1. FH5Rb2Sn [I4mm, No. 107], +0.75% axial strain in the [100] direction: r2SCAN meta-GGA onset of strong absorption (10 per μm) 4.994 eV, reflectance at 589 nm 7.282 %, refractive index at 589 nm 1.739, extinction coefficient at 589 nm 0.000, refractive index at 193 nm 2.243, extinction coefficient at 193 nm 0.806
2. Cu7Mn [I4/mmm, No. 139]: DFT (PBEsol) net moment 0.0 μB/atom
3. BrFeLaNb2O7 [P4/mmm, No. 123]: r2SCAN meta-GGA density of states within about 0.4 eV of the Fermi level 0.126 states/eV per atom, spin polarisation near the Fermi level -70.96 %, largest spin moment on one atom 3.635 μB
4. Ca3Cl2Cu2O4 [I4/mmm, No. 139], under biaxial strain of -1% in the (100) plane: PET-OMat-S (machine-learned potential) energy relative to the unstrained cell 1.041 meV/atom, mean in-plane stress, positive in tension -1.150 GPa
5. Sb4Se7Sn [P-3m1, No. 164]: BEEF-vdW theoretical band gap 0.4 eV
6. Ba4BrPTe2 [I4/mmm, No. 139]: r2SCAN+D3(BJ) (remark: doubtful: it includes the strain energy of another functional's geometry) energy of formation -2.0 eV/atom
7. BaF4Mg [Cmcm, No. 63], +3% axial strain in the [010] direction: MACE-MPA-0 (machine-learned potential) volume 16 Å³/atom; vs experiment: unstrained BaF4Mg (Cmc21): volume = 14.44 Å³/atom (100 K, diffraction)
8. HfSeTe [I2_12_12_1, No. 24]: DFT-LDA (remark: doubtful: it includes the strain energy of another functional's geometry) energy of formation -0.6 eV/atom
9. Ta4WZr3 [P4/mmm, No. 123]: r2SCAN meta-GGA density 12.58 g/cm³, mean distance to the nearest neighbour 2.903 Å, lattice constant a 3.302 Å, lattice constant c 14.31 Å, mean distance from the Zr site to its 8 nearest neighbours 2.995 Å
10. Ag3Co3CuPt [P-4m2, No. 115]: DFT (PBEsol) density 11.67 g/cm³, mean distance to the nearest neighbour 2.583 Å, lattice constant a 3.844 Å, lattice constant c 7.309 Å, mean distance from the Pt site to its 12 nearest neighbours 2.749 Å
11. CuIrSc2 [Fm-3m, No. 225]: r2SCAN meta-GGA bulk modulus 135 GPa
12. CrFeRu2Ta2 [C2/m, No. 12], +1.5% axial strain in the [100] direction: PBEsol+DMFT theoretical band gap 0.0 eV
13. LaRbS2 [P6_3/mmc, No. 194]: DFT (PBEsol) volume 30 Å³/atom; vs experiment: LaRbS2 (R-3m): volume = 30.54 Å³/atom (293 K, diffraction)
14. AlCo2Nd2 [Immm, No. 71], under 5 GPa pressure: DFT (PBEsol) net moment 1.2 μB/atom
15. Al2BaMn2O8 [P-3, No. 147]: revPBE0 theoretical band gap 3.2 eV
16. wurtzstannite Cu2GeS4Zn, ε = +1.6% along [010], all other strain components zero: HSE06 hybrid DFT theoretical smallest direct gap 1.788 eV; vs experiment: unstrained Cu2GeS4Zn (Pmn21): smallest direct gap = 2.38 eV (300 K, electrolyte electroreflectance)
17. Al3AsN2P2 [P3m1, No. 156], in the InAl3N2P2 lattice: HSE06 hybrid DFT theoretical smallest direct gap 0.860 eV
18. NiRu3 [P4/mmm, No. 123]: DFT (PBEsol) density 11.84 g/cm³, mean distance to the nearest neighbour 2.588 Å, lattice constant a 2.631 Å, lattice constant c 7.330 Å, mean distance from the Ru site to its 12 nearest neighbours 2.627 Å
19. O3Sr2Zn [P-3m1, No. 164]: rigid-ion Morse (force field) (remark: doubtful: the cell is unstable against strain in DFT) elastic constant C11 86.18 GPa, elastic constant C12 110.9 GPa, elastic constant C13 65.77 GPa, elastic constant C33 180.0 GPa, elastic constant C44 55.83 GPa
20. SnGe5Si2 [Pmm2]: PET-OMat-S (machine-learned potential) energy of formation 0.0 eV/atom
21. MgMoO4 [I4_1/a, No. 88]: HSE06 hybrid DFT energy of formation -2.3 eV/atom; vs experiment: MgMoO4 (C2/m): formation enthalpy = -1400.1 kJ/mol (298 K)
22. InNTi2 MAX phase: r2SCAN meta-GGA (remark: doubtful: it includes the strain energy of another functional's geometry) energy of formation -1.2 eV/atom
23. 6H-SZn, under biaxial strain of -1% in the (10-10) plane: DFT (PBEsol) energy relative to the unstrained cell 1.965 meV/atom, mean in-plane stress, positive in tension -1.409 GPa
24. LaO7Si2Y [C2/m, No. 12], C2 ordered phase, 67% dissimilar pairs: DFT (PBEsol) (remark: doubtful) hole mass (harmonic mean over directions) 2.530 m_e